Calculated properties

| Crystal | Symmetry | System | measured | Method | Volume [Å³/atom] |
|---|---|---|---|---|---|
| IrSn2 | Fm-3m, #225 | - | volume 21.22 Å³/atom (diffraction) | GGA-PBEsol | 21.2 |
| Pb3GeSn2 | Imm2, #44 | - | - | GGA-PBEsol | 35.8 |
| zinc sulphide (ZnS) | P6_3mc, #186 | started as P63mc (form 1) | ZnS (8-layer polytype, P63mc): volume 19.71 Å³/atom (diffraction) | r²SCAN | 19.5 |
| MgZnO2 | R-3m, #166 | - | - | PBE+D3 | 9.7 |
| InCuAl2O4 | P-6m2, #187 | - | - | GGA-PBE | 11.2 |
| S | R-3 | - | volume 24.10 Å³/atom (diffraction) | DFT-LDA | 20.3 |
| CrMnV2O8 | C2/m, #12 | - | - | DFT-LDA | 11.1 |
| Co4GeSi3 | R3 | - | - | MACE-MPA-0 (machine-learned potential) | 11.1 |
| calcium manganate (CaMnO3) | Pnma, #62 | spins alternating (010) planes | - | GGA-PBE | 10.6 |
| Mg3ZnO4 | Pmm2, #25 | -1.5% biaxial strain in the (010) plane | - | GGA-PBEsol | 10.9 |
| Cd2SnZnO4 | P4mm, #99 | - | - | LDA+U | 13.7 |
| Zn3S2Se | P2/m, #10 | - | - | GGA-PBEsol | 17.2 |
| hcp ruthenium metal | P6_3/mmc, #194 | -1.2% biaxial strain in the (11-20) plane | unstrained Ru (P63/mmc): volume 13.57 Å³/atom (diffraction) | WC | 13.3 |
| Zn6SSe3Te2 | P3m1, #156 | - | - | PW91 | 24.9 |
| Ni3Cu3Sn2 | Pm, #6 | at 9 GPa | - | GGA-PBE | 12.9 |
| body-centered cubic elemental silver | - | - | Ag (Fm-3m): volume 16.87 Å³/atom (diffraction) | PBEsol+SOC | 16.7 |